Al2ScCNO (R-3m, #166), oxygen-site chlorine, 1/8 substitution by r²SCAN+D3(BJ)-ATM (remark: doubtful) → net spin moment of the cell 0.000 μB, largest spin moment on one atom 0.000 μB
Ni3Sr2, (100)-oriented film, around 8 Å in thickness by r²SCAN (remark: doubtful: the cells may be in different spin or electronic states, so their differences needn't come from the stated change) → work function 2.7 eV
Cd6S2Se3Te (P31m, #157) by Stillinger-Weber (force field) → shear modulus (Hill average) 31.79 GPa, Young's modulus (Hill average) 79.70 GPa, elastic constant C11 98.20 GPa, elastic constant C12 34.01 GPa, elastic constant C13 29.63 GPa, elastic constant C33 102.1 GPa
AlGa3InP5(010) surface (Cm, #8), 7.8 Å thick film by HSE06 → calculated smallest direct gap 2.019 eV
VCu3SSe3 (R3m, #160) by PET-OMAD-S+D3(BJ) (machine-learned potential) → volume 19 Å³ per atom
BaMnFeP2 (I-4m2) by r²SCAN → energy of formation -0.8 eV per atom
B19 PtV (Pmma, #51) by r²SCAN → volume 14 Å³ per atom [observed: PtV (P4/mmm): volume 14.08 Å³/atom (diffraction)]
alpha-Ta2SrO6, strontium-site potassium, 1/4 substitution by GGA-PBEsol → net spin moment of the cell 1 μB, largest spin moment on one atom 0.130 μB
CuNi2Ru (R3m, #160) by PET-OMat-S (machine-learned potential) (remark: without LO-TO splitting) → top optical phonon 281 cm⁻¹
FeCuSr2O3S (P4/nmm, #129) by HISS → largest spin moment on one atom 4.093 μB [observed: ordered moment 3.42 μB (for Fe, 1.5 K, neutron powder diffraction)]
Ti3MgO6, (11-20)-oriented film, ~8 Å thick, indexed on the ordered crystal's axes, outermost O replaced by N by HSE06 → ionization potential 6.7 eV
Al3Ga4P7 (Imm2, #44), neutral vacant phosphorus site (site 1 of 4), 28-site supercell by r²SCAN → mean outward shift of the defect site's first shell of neighbours -0.211 Å, largest shift of a host atom 0.487 Å
hexagonal LiIO3(10-10) surface, 9.4 Å thick film by GGA-PBEsol → surface energy 0.5 J/m²
Zn2SiO4(100) surface (I-42m, #121), 4.7 Å thick film by rigid-ion Morse (force field) → surface energy 1.2 J/m²
AlCo7 (Fm-3m, #225), cobalt-site gallium (next to 12 Co), 1/28 substitution by HSE06 (remark: doubtful) → net spin moment of the cell 43.82 μB
AuCu4 (I4/mmm), (110) surface, 7.7 Å film by LDA → density of states within about 0.2 eV of the Fermi level 0.302 states/eV per atom
ZnBeS2 (I-42d, #122) by HSE06 → calculated widest gap near the Fermi level 4.159 eV, calculated gap between filled and empty levels 4.159 eV
Mo4HfSc (F-43m, #216) by HSE06 → density of states within about 0.4 eV of the Fermi level 0.683 states/eV per atom
ZnMg3Ca(010) surface (P2_1/m, #11), 4.3 Å thick film by r²SCAN+D3(BJ) → work function 3.1 eV
Ta5Te4 (I4/m, #87) by MS1 (remark: doubtful: it includes the strain energy of another functional's geometry) → energy of formation -0.2 eV per atom
Sn3Si5 (Pm), neutral Si vacancy (site 2 of 5), 32-atom cell, Sn-rich by SevenNet-0 (machine-learned potential) → defect formation energy 0.9 eV
CuRh2O4 (Fd-3m), neutral Cu vacancy, 28-atom cell by r²SCAN+D3(BJ) → density of states within about 0.4 eV of the Fermi level 0.675 states/eV per atom, spin polarisation near the Fermi level -48.06 %, net spin moment of the cell 4.932 μB, largest spin moment on one atom 0.424 μB
Ruddlesden-Popper ZrBa2O4, oxygen-site silicon (next to 1 Zr), 1/20 substitution by B3LYP → calculated widest gap near the Fermi level 1.751 eV, calculated gap between filled and empty levels 0.000 eV, net spin moment of the cell 2 μB, largest spin moment on one atom 0.974 μB
Be12Fe (I4/mmm) by mTASK → density of states within about 0.4 eV of the Fermi level 0.168 states/eV per atom
SnTiS3Se (Cm, #8) by r²SCAN+D3(BJ) → volume 22 Å³ per atom
Zr3HfC2 (P-3m1, #164) by PET-OMAD-S (machine-learned potential) → bulk modulus 112 GPa
Ti3Zn2Ga (Cmmm), (100) surface, 7.9 Å film by HSE06 (remark: doubtful: it includes the strain energy of another functional's geometry) → surface energy 1.9 J/m²
Sn2Ge2Se3Te (Pm), I substituting for Te (3-fold site), 1 in 4 by r²SCAN+rVV10 → lattice constant a 9.320 Å, lattice constant b 4.003 Å, lattice constant c 11.41 Å, mean distance from the doped site to its 3 nearest neighbours 3.088 Å, change in volume per atom -0.320 %
YInZnS3 (Cmcm), Cd substituting for Zn, 1 in 6 by HISS → calculated widest gap near the Fermi level 2.785 eV, calculated gap between filled and empty levels 2.785 eV
Zn2PdY3 (P4/mmm, #123), neutral vacant zinc site, 24-site supercell by HSE06 → density of states within about 0.4 eV of the Fermi level 0.592 states/eV per atom
RuCuO4, (010) film, about 9 Å thick ({100} on the underlying tetragonal axes), with N for the outermost O by LDA → work function 6.4 eV
Pd14MnMg (P4/mmm, #123), neutral vacant palladium site (site 4 of 5), 32-atom cell, μi = μi(pure element) by MACE-MPA-0 (machine-learned potential) → defect formation energy 1.3 eV